## PdNiO2 in R-3m
r2SCAN results
electronic DOS in a window of about ±0.2 eV centered on the Fermi energy: 0.607 states/eV per atom
mean magnitude of the group velocity on the Fermi surface: 2.973 10⁵ m/s

## Mg6Ir2Au in P-3m1
HSEsol results
electronic DOS in a window of about ±0.2 eV centered on the Fermi energy: 0.336 states/eV per atom

## CuAl3 in P2_1/m
HSE06 results
remark: doubtful: the k-mesh, or the interpolation on it, may be too coarse
electronic DOS in a window of about ±0.2 eV centered on the Fermi energy: 0.311 states/eV per atom

## SrAg2Ga in R-3m, -0.8% [1-100] uniaxial strain
HSE06 results
electronic DOS in a window of about ±0.2 eV centered on the Fermi energy: 0.453 states/eV per atom
mean magnitude of the group velocity on the Fermi surface: 7.345 10⁵ m/s
E_strain: 0.560 meV per atom
σ_uniaxial (tensile > 0): -0.943 GPa

## SrCaPtCu in F-43m, on the lattice of SrCaPtAu
HSE06 results
electronic DOS in a window of about ±0.2 eV centered on the Fermi energy: 0.412 states/eV per atom
mean magnitude of the group velocity on the Fermi surface: 7.064 10⁵ m/s

## Ta2Nb2CN in P3m1, (11-20) biaxial strain, ε = -2%
r2SCAN+SOC results
electronic DOS in a window of about ±0.2 eV centered on the Fermi energy: 0.356 states/eV per atom
E_strain: 18.36 meV per atom
avg. in-plane stress (+ = tension): -11.15 GPa

## Hf2ZrTaSi2 in Fmm2
TM results
electronic DOS in a window of about ±0.2 eV centered on the Fermi energy: 0.413 states/eV per atom

## TaCo2Al in Fm-3m, -2.25% uniaxial strain along [110]
PBEsol results
electronic DOS in a window of about ±0.2 eV centered on the Fermi energy: 0.489 states/eV per atom
mean magnitude of the group velocity on the Fermi surface: 2.768 10⁵ m/s
near-EF spin polarization: 10.81 %
maximum site-projected spin moment: 0.967 μB
E_strain: 6.062 meV per atom
σ_uniaxial (tensile > 0): -6.314 GPa
lab value: unstrained TaCo2Al (Fm-3m): ordered moment 0.75 μB (for Co)

## MgYScNi2 in I-4m2
HSE06 results
electronic DOS in a window of about ±0.2 eV centered on the Fermi energy: 0.588 states/eV per atom

## Hf4WCr in P4/mmm
BLYP results
electronic DOS in a window of about ±0.2 eV centered on the Fermi energy: 1.596 states/eV per atom
near-EF spin polarization: -16.20 %
maximum site-projected spin moment: 1.443 μB

## TiRhPtIn in I-4m2
HSE12s results
electronic DOS in a window of about ±0.2 eV centered on the Fermi energy: 0.108 states/eV per atom

## β-nickel monoaluminide, -1% [110] uniaxial strain
revTPSS results
electronic DOS in a window of about ±0.2 eV centered on the Fermi energy: 0.412 states/eV per atom
mean magnitude of the group velocity on the Fermi surface: 7.011 10⁵ m/s
E_strain: 1.055 meV per atom
σ_uniaxial (tensile > 0): -2.706 GPa

## NbNi3Al4 in Pm
r2SCAN results
electronic DOS in a window of about ±0.2 eV centered on the Fermi energy: 0.677 states/eV per atom

## RuAgBi2O6 in R3
PBEsol+SOC results
electronic DOS in a window of about ±0.2 eV centered on the Fermi energy: 0.507 states/eV per atom
maximum site-projected spin moment: 0.287 μB
maximum absolute site-resolved orbital moment m_orb: 0.011 μB

## ordered In0.25Ga0.75P0.25Sb0.75 in Amm2, using the InGa3PAs3 cell parameters
r2SCAN+D4 results
electronic DOS in a window of about ±0.2 eV centered on the Fermi energy: 0.037 states/eV per atom

## Cu7Ag in Fm-3m
HSE12s results
electronic DOS in a window of about ±0.2 eV centered on the Fermi energy: 0.251 states/eV per atom